Computed values

When Sb₂PI (#156) (at 3 GPa) is calculated with PBE+D3(BJ), the mean atomic volume is 26 Å³/atom.

We ran PBE on Ti₂N₂O (#36) (-3% uniaxial strain along [001]) and found that its mean atomic volume is 16 Å³/atom.

When 4H-SnS2 (P63mc) is calculated with PBE+D3(BJ), the mean atomic volume is 23 Å³/atom.

When Ru2IrAg (Pmm2) (+0.5% biaxial strain in the (001) plane) is calculated with PBEsol, the mean atomic volume is 14 Å³/atom.

When TiReS₄ (#187) (at 1 GPa) is calculated with rVV10, the mean atomic volume is 19 Å³/atom.

When kyawthuite (BiSbO4) (C2/c) is calculated with PBEsol, the mean atomic volume is 13 Å³/atom. When BiSbO4 (C2/c) is measured, the volume is 12.86 Å³/atom (293 K, diffraction).

We ran PBE on K₄Co₈Sn (#12) and found that its mean atomic volume is 22 Å³/atom.

When cubic PbZrO3 (Pm-3m) is calculated with PBE, the mean atomic volume is 15 Å³/atom. Experimentally, PbZrO3 (Pbam) has a volume of 14.25 Å³/atom (300 K, diffraction).

When ZrReSe4 (P-6m2) (+0.8% uniaxial strain along [11-20]) is calculated with PBE+D3(BJ), the mean atomic volume is 22 Å³/atom.

We ran LDA on Ta2Si2CGe3 (Cmm2) (remark: doubtful: the cell's symmetry or starting geometry may have kept it from a lower structure) and found that its mean atomic volume is 16 Å³/atom.

We ran PBE on CaCo₆As₄ (#187) and found that its mean atomic volume is 13 Å³/atom.

When MnCr₂O₄ (manganese(II) chromite) (#227) is calculated with rigid-ion Morse (force field) (remark: not the ground state), the mean atomic volume is 11 Å³/atom. Experimentally, it has a volume of 10.72 Å³/atom (diffraction).

We ran r2SCAN on InAlSb₂ (#156) (+1.5% uniaxial strain along [11-20]) and found that its mean atomic volume is 33 Å³/atom.

When ScNaF4 (R-3m) is calculated with PBE, the mean atomic volume is 13 Å³/atom. Measurements on ScNaF4 (P31) find a volume of 12.50 Å³/atom (293 K, diffraction).

We ran CHGNet 0.3.0 (machine-learned potential) on NbVO₄ (#65) (remark: not the ground state) and found that its mean atomic volume is 12 Å³/atom.

When InBPSb (#160) is calculated with PBE+D3(BJ), the mean atomic volume is 22 Å³/atom.

When AuCuSn8 (C222) (-0.5% uniaxial strain along [010]) is calculated with PBE+D3(BJ), the mean atomic volume is 25 Å³/atom.

When LiSb3O8 (P21/c) is calculated with PET-OMat-S (machine-learned potential), the mean atomic volume is 12 Å³/atom. In experiments on it, the volume is 11.20 Å³/atom (diffraction).

When Li2CrTe2 (P-4m2) is calculated with PET-OMat-S (machine-learned potential), the mean atomic volume is 27 Å³/atom.

We ran LDA on Ni2AgSn (Fm-3m) and found that its mean atomic volume is 14 Å³/atom.

When Cs₄Ge₃S₃ (#42) is calculated with PBEsol, the mean atomic volume is 35 Å³/atom.

When InAlO₃ (#146) is calculated with MACE-MPA-0 (machine-learned potential), the mean atomic volume is 12 Å³/atom.

When LaBiAl₂O₆ (#132) is calculated with PET-OMAD-S (machine-learned potential), the mean atomic volume is 11 Å³/atom.

When CaAl₂Ge₂ (#164) is calculated with PBE, the mean atomic volume is 22 Å³/atom. As measured, it has a volume of 21.68 Å³/atom (293 K, diffraction).